Computed values

Q: What does revPBE give for MAX-phase GaNTi2?
A: The C33 is 267 GPa, the C44 is 115 GPa and the C66 is 108 GPa.

Task: estimate the r2SCAN+rVV10, corrected for spin-orbit coupling result for silver indium telluride [I-42d].
Answer: formation enthalpy -0.32 eV/atom
In the lab, it shows a formation enthalpy of -115 kJ/mol (at 298 K, by electromotive force measurements).

Q: What does B3LYP give for iridium disulfide [Pnma] (on the r2SCAN structure)?
A: The calculated minimum direct energy gap is 1.64 eV.
Experimentally, IrS2 (Pnma) has an optical gap of 0.9 eV (orthorhombic, polycrystal, p-type).

Q: What does DFT (r2SCAN) give for cristobalite-type boron phosphate [I-4] (on the r2SCAN+D4 structure) (remark: of the electrons alone, at long wavelengths)?
A: The refractive index (RI) is 1.60 and the linear birefringence is 0.00754.
Measurements on BPO4 (I-4) find a refractive index of 1.597 (high-cristobalite type, at 589 nm, mean index) and a size of the birefringence of 0.0052 (at 1014 nm).

Q: What does RPBE give for rutile-type zinc fluoride?
A: The C33 is 164 GPa, the C44 is 28.3 GPa and the C66 is 62.6 GPa.
When it is measured, the C33 is 192.2 GPa, the C44 is 39.5 GPa and the C66 is 80.7 GPa.

Task: estimate the PBE+D3 result for orthorhombic perovskite terbium orthoferrite.
Answer: V/N 11.3 A^3/atom
Experimentally, it has a volume of 11.39 Å³/atom (diffraction).

Q: What does HSE06+D3 give for cubic perovskite KMnF3 [Pm-3m]?
A: The calculated minimum direct energy gap is 5.19 eV.

Task: estimate the r2SCANh result for europium(III) tungstate [C2/c].
Answer: calculated bandgap energy 2.21 eV